First-principles data

At the HISS level, NbAu (P4/mmm) shows a V/N of 17 Å³/atom.

According to DFT (LDA), rhombohedral SrSn2N2 (R-3m) (remark: doubtful: it relaxed to a cell whose proportions differ from the given one's by over 8%) has a lowest ω_opt(Γ) (< 0 if imaginary) of 73.08 cm-1.

At the DFT (PBEsol) level, cubic SrMg (Pm-3m) shows a calculated energy gap of 0.0 eV.

At the DFT (r2SCAN) level, Mg2PtSi (P63/mmc) (on the lattice of Mg2PtAl) shows a density of states N(E) averaged over approximately E_F ± 0.2 eV of 0.227 states/eV per atom.

At the DFT (PBEsol) level, hexagonal HfWSe2Te2 (P-6m2) shows a density of states N(E) averaged over approximately E_F ± 0.2 eV of 0.372 states/eV per atom.

At the CAM-B3LYP level, trigonal Ga3Al2BAs6 (P3m1) ((0001)-plane biaxial strain: -0.8%) shows a calculated minimum vertical band gap of 3.416 eV, a strain energy of 1.653 meV atom⁻¹ and an average in-plane normal stress (+ tensile, − compressive) of -1.577 GPa.

At the hybrid DFT (HSE06) level, rhombohedral Ga7P4Sb3 (R3m) (at the lattice parameters of Ga7P4As3) shows a calculated energy gap of 0.6 eV.

According to DFT (r2SCAN), triclinic Ca3SnGe2Te6 (P1) (remark: doubtful) has an effective mass of electrons of 0.20 m_e.

According to TM, orthorhombic SrNbO3 (Imma) has a density of states N(E) averaged over approximately E_F ± 0.4 eV of 0.264 states/eV per atom.

According to LAK, hexagonal AlAgZn (P-6m2) (remark: doubtful) has an average v_F of 8.579 10⁵ m/s.

At the DFT (r2SCAN) level, trigonal Li3F2Cl (P-3m1) shows an effective mass of electrons of 0.77 m_e.

According to PBEsol+DMFT, ZrCo2As2 (I4/mmm) (on the lattice of ZrCo2P2) has a largest paramagnetic-state d-shell local moment at long times of 0.268 μ_B, a largest instantaneous d-electron local moment of 1.315 μ_B and a m*/m_band of 1.462.

At the DFT (LDA) level, tetragonal Ti4CuAg (P4/mmm) shows a density of states N(E) averaged over approximately E_F ± 0.2 eV of 0.662 states/eV per atom.

According to DFT (LDA), PdRhCo3 (Cmmm) has a net magnetic moment μ of 1.1 μB/atom.

According to rSCAN, cubic Ca6SnO8 (Fm-3m) has a calculated energy gap of 3.9 eV.

According to DFT (r2SCAN), tetragonal InP2O4Br (P4/mmm) has a density of 5.086 g/cm^3, a mean distance to the closest neighbouring atom of 2.139 angstrom, a unit cell dimension a of 3.504 angstrom, a c lattice constant of 8.526 angstrom and a mean P-site bond distance (CN = 4) of 1.946 angstrom.

According to DFT (r2SCAN), tetragonal Ba2Ca2SbTe2Cl (I4/mmm) has a formation energy from the elements of -1.9 eV per atom.

According to GFN1-xTB (tight binding), rhombohedral SbGeSi6 (R3) has a calculated energy gap of 0.0 eV.

According to DFT (r2SCAN), trigonal PdTe2 (P-3m1) (uniaxially strained by +1% along [11-20]) has a density of states N(E) averaged over approximately E_F ± 0.2 eV of 0.461 states/eV per atom, an average v_F of 6.488 10⁵ m/s, a strain energy of 0.663 meV atom⁻¹ and a uniaxial stress σ (positive in tension) of 0.845 GPa.

According to HSE06+D3(BJ), monoclinic ICl (P21/c) has a lowest ω_opt(Γ) (< 0 if imaginary) of 26.92 cm-1.

According to DFT (PBEsol), hexagonal Nb2BSb (P63/mmc) has an e-ph resistivity at room temperature (I ∥ ab) of 33.94 micro-ohm cm, a phonon-limited resistivity along the c axis at room temperature of 12.86 micro-ohm cm, a λ_ep of 0.279 and a mean free path of electrons at room temperature of 9.187 nm.

According to DFT (PBEsol), SrV2O6 (C2/m) has a V/N of 16 Å³/atom. In experiments on SrV2O6 (Pnma), the volume is 12.49 Å³/atom (diffraction).

According to DFT (PBEsol), trigonal Ga3BN3P (P3m1) has a lowest ω_opt(Γ) (< 0 if imaginary) of 99.92 cm-1.

At the DFT (r2SCAN) level, CaCuPtSi2 (I-4m2) (+1.2% biaxial strain in the (001) plane) shows a density of states N(E) averaged over approximately E_F ± 0.2 eV of 0.412 states/eV per atom, a strain energy of 2.381 meV atom⁻¹ and an average in-plane normal stress (+ tensile, − compressive) of 1.913 GPa.

According to DFT (PBEsol), LaInSe2 (Pmn21) has an effective mass of electrons of 0.50 m_e.

At the PET-MAD-S 1.6 (machine-learned potential) level, orthorhombic Rb2AuBr (Cmcm) shows a V/N of 39 Å³/atom.

According to HISS, tetragonal Be2SnSiAs4 (I-4) ((110) plane strained biaxially by +1.6%, remaining dimensions unchanged) has a lowest ω_opt(Γ) (< 0 if imaginary) of 109.4 cm-1.

At the MACE-MPA-0 (machine-learned potential) level, In3AlN3As (Cm) (on the lattice of Ga3AlN3As) (remark: without LO-TO splitting) shows a maximum zone-center phonon frequency (no LO-TO splitting) of 848 cm-1.

At the SevenNet-0 (machine-learned potential) level, RbLiZnSe2 (I-4m2) shows a lowest ω_opt(Γ) (< 0 if imaginary) of 40.46 cm-1.

At the PBEsol+DMFT level, V2WSi6 (C222) shows a largest paramagnetic-state d-shell local moment at long times of 0.219 μ_B, a largest instantaneous d-electron local moment of 1.831 μ_B and a m*/m_band of 1.187.

At the HLE17 level, tetragonal BaCu2O2 (I41/amd) ([100], [001] shear strain component = +3%) shows a calculated minimum vertical band gap of 2.447 eV.

According to PET-OMAD-S (machine-learned potential), TiIr2Zn (P4/mmm) (remark: without LO-TO splitting) has a maximum zone-center phonon frequency (no LO-TO splitting) of 233 cm-1.